Calculated properties

Formula; Symmetry; Case; Method; Volume [Å³/atom]; observed
LaZn₅; P6/mmm; -; SevenNet-0 (machine-learned potential); 18.6; volume 18.36 Å³/atom (296 K, diffraction)
Ag2Se; I4/mmm; -; PET-OMat-S (machine-learned potential); 22.3; Ag2Se (P212121): volume 19.86 Å³/atom (290 K, diffraction)
Pb₂ZrHfO₆; R3m; -; SevenNet-0 (machine-learned potential); 15.0; -
ordered Si₀.₅Ge₀.₅; Pmma; pressurized to 6 GPa; Tersoff (force field); 20.0; -
LaGdCuO₄; I4mm; -; SevenNet-l3i5 (machine-learned potential); 13.8; -
NaCdSb; Pnma; +2.4% biaxial strain in the (100) plane; DFT-r2SCAN; 27.8; -
CoBi; P63/mmc; -; DFT-r2SCAN; 18.5; -
RbCaInP₂; P4̄m2; (001)-plane biaxial strain: +1.2%; MACE-MPA-0 (machine-learned potential); 34.9; -
bcc tantalum; -; -; DFT-PBEsol; 17.7; volume 18.01 Å³/atom (diffraction)
CaCoB₃O₇; Cmme; -; PBE+U; 8.7; -
Mn₂FePt; P4/mmm; -; PBE+rVV10L; 12.8; -
ScInN2; P4/mmm; -; DFT-PBE; 12.3; -
SnTiO₄; F4̄3m; -; DFT-r2SCAN; 26.4; -
stannite-type copper zinc germanium sulfide; -; -; PET-OMat-S (machine-learned potential); 19.0; -
zinc-blende cadmium oxide; -; -; r2SCAN+D4; 16.4; CdO (Fm-3m): volume 12.95 Å³/atom (diffraction)
ordered AgI₀.₅Br₀.₅; Imma; -; PBE+D3; 26.3; -
HFeSe₂; Pnnm; (001)-plane biaxial strain: +0.8%; PET-OMat-S (machine-learned potential); 14.2; -
Y2GaAlP4; Cm; -; PET-OMat-S (machine-learned potential); 25.8; -
rock-salt TiN; Fm-3m; -; GFN1-xTB (tight binding); 9.2; volume 9.49 Å³/atom (diffraction)
ordered GeS₀.₂₅Se₀.₇₅; Pm; -; DFT (LDA); 20.9; -
TiZn; Pm3̄m; pressurized to 9 GPa; DFT-r2SCAN; 14.3; -
BiNbO4; I-4m2; at 15 GPa; DFT-r2SCAN; 14.7; BiNbO4 (P-1) at ambient pressure: volume 13.55 Å³/atom (diffraction)
ordered K₀.₈Na₀.₂Cl; I4/m; pressurized to 4 GPa; SevenNet-0 (machine-learned potential); 26.3; -
CdCl₂ (cadmium chloride); R3̄m; -; DFT (LDA); 22.8; volume 24.94 Å³/atom (diffraction)